Formula & Symmetry & System & Functional & Result & experiment \\
\hline
Zn$_2$VO$_4$ (zinc vanadium oxide) & P4$_1$22 & - & r2SCAN & crystallographic density D$_x$ 5.53 g cm⁻³; energy relative to the most stable decomposition products 23 meV per atom; E$_{coh}$ 4.76 eV atom⁻¹ & Zn2VO4 (Fd-3m): density 5200 kg/m³ \\
Cu4ZrSe4 & I-42m & - & r2SCAN & crystallographic density D$_x$ 5.86 g cm⁻³; energy relative to the most stable decomposition products 53 meV per atom; E$_{coh}$ 4.08 eV atom⁻¹ & - \\
orthorhombic perovskite NaMgH$_3$ & - & - & HSE06 & calculated direct band gap 4.56 eV & - \\
MgCd$_2$ZnTe$_4$ (magnesium cadmium zinc telluride) & I$\bar{4}$ & (001) facet & r2SCAN+rVV10 & surface energy γ 0.55 J/m^2 & - \\
MnIrO$_4$ (manganese iridium oxide) & Cmmm & (010) facet & r2SCAN & surface energy γ 1.05 J/m^2 & - \\
AlPSe$_2$S$_2$ & P222 & - & HSE06 & calculated VBM–CBM gap 2.70 eV & - \\
chalcopyrite CdSnP$_2$ & I$\bar{4}$2d & (103) facet & r2SCAN+rVV10 & surface energy γ 0.84 J/m^2 & - \\
Nb3SiC & Cmcm & - & r2SCAN & G 124 GPa; modulus of elasticity in tension 316 GPa & - \\
Pb$_3$Zr$_2$TiO$_9$ (lead zirconium titanium oxide) & P3m1 & - & r2SCAN & net spin moment 0.00 μB per atom & - \\
Sr(OH)$_2$ & Pnma & - & r2SCAN+rVV10 & net spin moment 0.00 μB per atom & - \\
YBi$_2$Cu$_2$O$_4$Se$_2$ & I4/mmm & - & r2SCAN+rVV10 & cell volume per atom 16.6 Å^3/atom & volume 16.58 Å³/atom (diffraction) \\
KCu4S3 & P4/mmm & (102) surface & r2SCAN & workfunction 4.65 eV & - \\
ScMoSi & P-62m & (20-21) surface & r2SCAN & surface energy γ 1.96 J/m^2 & - \\
spinel Ni$_2$GeO$_4$ & - & gap: HSE06, wavelength: 589, thickness: 500 & an independent-particle absorption spectrum (r2SCAN+U, shifted to HSE06's gap) & calculated blueshift of the optical absorption onset from the electronic band gap 0.89 eV; index of refraction at 589 nm 2.03; birefringence at 589 nm 0.007 & - \\
CaV$_4$O$_9$ (calcium vanadium oxide) & P4/n & - & r2SCAN+U & formation energy from the elements -2.66 eV atom⁻¹ & - \\
Mn3Fe3Ga2 & Pmmm & (112) surface & r2SCAN & surface energy γ 1.74 J/m^2 & - \\